DFT results

Task: estimate the PBE0 result for RbAlW2O8 in P-3m1.
Answer: theoretical band gap 7.19 eV

Task: estimate the DFT-HSE06 result for Rb2Cs2OCl2 in I4/mmm.
Answer: theoretical band gap 2.08 eV

Task: estimate the DFT-HSE06 result for rhombohedral chromic iodide.
Answer: theoretical band gap 1.84 eV
When CrI3 (R-3) is measured, the optical gap is 1.5 eV (film, 1 layer, differential reflectance).

Q: What does DFT-PBE give for CoK2S2 in Ibam?
A: The theoretical band gap is 0.67 eV.

Task: estimate the r²SCAN+rVV10 result for HgTl2Sb2Te5 in R3m.
Answer: theoretical band gap 0.65 eV

Q: What does DFT-r2SCAN give for EuTaO4 (europium tantalate) in C2/c?
A: The theoretical band gap is 0.58 eV.

Task: estimate the DFT-r2SCAN result for FeCuCs3O4 in C2/c.
Answer: theoretical band gap 1.43 eV

Q: What does DFT-HSE06 give for NaGdS2 (sodium gadolinium sulfide) in R-3m?
A: The theoretical band gap is 3.26 eV.
In the lab, NaGdS2 (R-3m) shows a band gap of 3.76 eV (doped, band edge in photoluminescence excitation).

Q: What does DFT-r2SCAN give for LiBO2 (lithium metaborate) in P-4m2?
A: The theoretical band gap is 7.17 eV.
As measured, LiBO2 (P21/c) has an optical gap of 7.56 eV (vacuum-UV transmission cutoff).

Q: What does DFT-r2SCAN give for GeP2 (germanium diphosphide) in C2/m?
A: The theoretical band gap is 1.36 eV.

Q: What does DFT-HSE06 give for TiAs2Se2S3 in C2?
A: The theoretical band gap is 0.91 eV.

Task: estimate the DFT-HSE06 result for RbCuZrS3 in Cmmm.
Answer: theoretical band gap 1.35 eV
In the lab, RbCuZrS3 (Cmcm) shows a band gap of 1.44 eV (diffuse reflectance).

Task: estimate the DFT-HSE06 result for LiCs2PO4 in Cmc21.
Answer: theoretical band gap 6.11 eV

Q: What does DFT-r2SCAN give for Au5Ir3Tm8 in Pm-3m (remark: 4f levels left out)?
A: The theoretical band gap is 0.00 eV.

Q: What does DFT-HSE06 give for AuTlI2 in Pnnm?
A: The theoretical band gap is 3.31 eV.

Task: estimate the DD-r²SCANH result for K2S2 in P-62m.
Answer: theoretical band gap 4.02 eV